{"compound": "Cr3Si-type Mo3Si", "experimental value": "volume = 14.64 Å³/atom (diffraction)", "method": "rVV10", "volume [Å³ per atom]": 15.1}
{"compound": "orthorhombic Cr3C2", "method": "optB88-vdW", "magnetic moment [μB per atom]": 0.00}
{"compound": "Ga2Sn2S5", "space_group": "Pna21", "method": "rev-vdW-DF2", "formation energy [eV per atom]": -0.65}
{"compound": "2H-SnS2", "space_group": "P-3m1", "experimental value": "a = 3.645 Å (CdI2 type (C6))", "method": "r2SCAN", "lattice constant a [Å]": 3.673, "lattice constant c [Å]": 6.275}